{"compound": "Bi3O4Cl", "space_group": "P4/mmm", "method": "DFT-PBE", "average volume per atom [A^3/atom]": 18.1, "lab value": "Bi3O4Cl (C2/c): volume = 18.66 Å³/atom (293 K, diffraction)"}
{"compound": "Sr2Mn3NiAs4", "space_group": "C2/m", "method": "DFT-r2SCAN", "largest atomic magnetic moment [μ_B]": 3.93, "saturation magnetization [T]": 0.00, "modulus of the electron spin polarization P(EF) [%]": 0.0, "energetic preference for ferromagnetism over the lowest-lying alternative ordering [meV per magnetic atom]": -163}
{"compound": "ordered LaSb0.5As0.5", "space_group": "R-3m", "method": "DFT-r2SCAN", "average volume per atom [A^3/atom]": 32.5}
{"compound": "Cs2KYF6", "space_group": "Fm-3m", "method": "r²SCAN0", "average volume per atom [A^3/atom]": 20.8, "lab value": "volume = 21.06 Å³/atom (diffraction)"}
{"compound": "K2CuGaCl6", "space_group": "Fm-3m", "method": "r²SCAN+rVV10", "average volume per atom [A^3/atom]": 22.8}
{"compound": "Sr2Nb2O7", "space_group": "Cmc21", "method": "an optimally tuned hybrid (PBE-based, with a spin-orbit correction)", "computed difference between the minimum direct gap and the fundamental gap with the optimally tuned hybrid functional [eV]": 0.20}
{"compound": "perovskite potassium trifluorocobaltate(II)", "space_group": "Pm-3m", "system": "start: HSE06", "method": "spin-polarised G0W0 from HSE06", "E(lowest unoccupied d) − E_CBM (G₀W₀/HSE06) [eV]": 0.42}
{"compound": "Cu3Ni2S12", "space_group": "P2/m", "method": "r²SCAN+rVV10", "remark": "the magnetic order is undecided", "largest atomic magnetic moment [μ_B]": 0.93, "saturation magnetization [T]": 0.07, "modulus of the electron spin polarization P(EF) [%]": 21, "energetic preference for ferromagnetism over the lowest-lying alternative ordering [meV per magnetic atom]": 1}
{"compound": "VTcBr6", "space_group": "P4_2/m", "method": "r²SCAN+U+rVV10", "computed energy gap [eV]": 0.64}
{"compound": "AgBa2SbO6", "space_group": "I4/m", "method": "DFT-HSE06", "computed minimum direct band gap [eV]": 2.05}
{"compound": "tetragonal strontium nickel molybdate", "method": "DFT-PBE", "average volume per atom [A^3/atom]": 12.4, "lab value": "volume = 12.16 Å³/atom (diffraction)"}
{"compound": "K2PtBr6 (dipotassium hexabromoplatinate)", "space_group": "P2_1/c", "method": "DFT-PBE", "net magnetization [μB per atom]": 0.00}
{"compound": "MgV2Cl6", "space_group": "R3", "method": "r²SCAN+U", "ρ_calc [g/cm^3]": 2.86}
{"compound": "K2LiGaF6", "space_group": "Fm-3m", "method": "TASK", "computed Eg^dir − Eg (TASK) [eV]": 0.00}
{"compound": "BaCdSi", "space_group": "P-6m2", "method": "DFT-r2SCAN", "ρ_calc [g/cm^3]": 5.13, "cohesive energy [eV atom⁻¹]": 3.01, "DOS at the Fermi level [per eV per atom]": 0.269}
{"compound": "RbSnCl3 (rubidium trichlorostannate)", "space_group": "P2_13", "method": "DFT-r2SCAN", "formation energy [eV atom⁻¹]": -1.59}